Formula  Symmetry  Case  measured  Theory  Remark  Mean atomic volume [A^3/atom]
SnPbGe$_2$  Pmm2, No. 25  -0.8% biaxial strain in the (100) plane  -  PBEsol  -  30
ordered InP$_{0.2}$Sb$_{0.8}$  R3m, No. 160  -  -  PBE+D3  -  34
Sb$_2$Se$_3$  Pnnm, No. 58  -  Sb2Se3 (Pnma): volume = 27.09 Å³/atom (diffraction)  SevenNet-0+D3(BJ) (machine-learned potential)  -  26
Co$_3$Pd$_2$Ge$_2$Si$_3$  Cmmm, No. 65  at 8 GPa  -  PBEsol  -  12
Rb$_2$FeGe$_2$O$_6$  C222$_1$, No. 20  -  -  PBE+U  -  17
half-Heusler ScPtSb  -  -  -  rev-vdW-DF2  -  21
MnFe$_2$Ni$_3$  P2/m, No. 10  -  -  MEAM (force field)  -  12
ZrBeSi  P6$_3$/mmc, No. 194  +0.75% biaxial strain in the (10-10) plane  -  revTPSS  -  14
wurtzite BP  P63mc  +3% uniaxial strain along [11-20]  unstrained BP (F-43m): volume = 11.68 Å³/atom (diffraction)  RPBE  -  12
Ag$_3$Hg  Pm$\bar{3}$m, No. 221  -  -  PET-OMAD-S (machine-learned potential)  -  18
ordered Mg$_{1.5}$Zn$_{1.5}$Al$_2$N$_4$  C2, No. 5  +3% uniaxial strain along [010]  -  r²SCAN  -  11
Ga4PAs3  Pmm2  -  -  r²SCAN  -  22
2H-Au  -  -  volume = 17.77 Å³/atom (diffraction)  PBEsol  doubtful  17
ScAlO$_3$  Pm$\bar{3}$m, No. 221  -  ScAlO3 (Pnma): volume = 9.30 Å³/atom (293 K, diffraction)  MACE-MPA-0 (machine-learned potential)  -  10
Ni3Cu  Cmmm  -  -  EAM (force field)  -  11
Ta2Nb2As4SbP3  Cm  -0.5% biaxial strain in the (010) plane  -  SevenNet-l3i5 (machine-learned potential)  -  18
Ca$_2$H$_2$ClBr  P4mm, No. 99  -2% biaxial strain in the (001) plane  -  r2SCAN+D3(BJ)  -  18
ordered Ge$_{0.5}$Si$_{0.5}$O$_2$  P1, No. 1  C2 order with 25% unlike pairs  -  PET-OMat-S (machine-learned potential)  -  16
ordered Ta$_{0.5}$Nb$_{0.5}$N  Pmm2, No. 25  -  -  r²SCAN  -  11
ordered SnS$_{1.75}$Se$_{0.25}$  R3m, No. 160  +0.75% uniaxial strain along [1-100]  -  PBE  -  25
SrPd$_2$Ga$_2$  I4/mmm, No. 139  -  -  LDA  doubtful: it relaxed to a cell whose proportions differ from the given one's by over 8%  19
Ca$_4$ZnO$_5$  I4/m, No. 87  -  -  PBE  -  13
ordered In$_{0.75}$Ga$_{0.25}$N  P3m1, No. 156  -  -  LDA  -  14
ordered Ta$_{0.5}$Nb$_{1.5}$AsBi  Pmm2, No. 25  -  -  SevenNet-l3i5 (machine-learned potential)  doubtful: it relaxed to a cell whose proportions differ from the given one's by over 8%  21
Zn$_2$TiGeO$_6$  R3, No. 146  -  -  PBE  -  11
CuAl3  Pm-3m  -  -  r²SCAN  -  15
diamond-cubic Ge  -  -  volume = 22.63 Å³/atom (298 K, diffraction)  GFN1-xTB (tight binding)  -  24
gamma-Sn$_3$N$_4$  -  -  -  PET-OMat-S (machine-learned potential)  -  14
SnHgZnO$_3$  Cm, No. 8  at 8 GPa  -  PBEsol  -  13
PdMnTe$_2$Se$_2$  P2/m, No. 10  -  -  PET-OMat-S (machine-learned potential)  -  24
ordered Sc$_{0.5}$Al$_{0.5}$N  P4/mmm, No. 123  at 3 GPa  -  PET-OMat-S (machine-learned potential)  -  10
zinc blende CdSe  F$\bar{4}$3m, No. 216  -  CdSe (P63mc): volume = 28.05 Å³/atom (diffraction)  PET-OMAD-S+D3(BJ) (machine-learned potential)  -  27